Calculated properties

Hf2V (C2/m) by HSE12s -> density of states within about 0.2 eV of the Fermi level 0.893 states/eV per atom
Hg2PoTe (P4/mmm), +1% uniaxial strain along [110] by HSE -> volume 29 Å³/atom
Hf2TaVS8 (P3m1) by HSE -> density of states within about 0.4 eV of the Fermi level 0.231 states/eV per atom, spin polarisation near the Fermi level 42.60 %, largest spin moment on one atom 1.195 μB
NiPdPb2O8 (Imm2) by PET-MAD-S 1.6 (machine-learned potential) -> volume 12 Å³/atom
Pb4Sn3S7 (Imm2) by r²SCAN -> formation energy -0.6 eV/atom
HfVS4 (C2/m) by TM (remark: doubtful: it includes the strain energy of another functional's geometry) -> formation energy -1.3 eV/atom
Y2TaCo2 (Immm), -1.5% biaxial strain in the (001) plane by GGA-PBEsol -> volume 18 Å³/atom
Pd2InBi3 (Amm2) by GGA-PBEsol -> formation energy -0.2 eV/atom
La6HfSc2 (C2/m), C2/m order with 67% unlike pairs by SevenNet-0 (machine-learned potential) -> formation energy 0.1 eV/atom
C4H5IN2O (P-1), at 8 GPa by PET-MAD-S 1.6+D3(BJ) (machine-learned potential) -> volume 9 Å³/atom; vs measured: C4H5IN2O (P-1) at ambient pressure: volume = 12.42 Å³/atom (296 K, diffraction)
Al7P5As2 (I-4m2) by r²SCAN -> hole mass (harmonic mean over directions) 0.373 m_e
rubidium ferrate (Cmcm), spins ferromagnetic by HSE -> largest spin moment on one atom 1.559 μB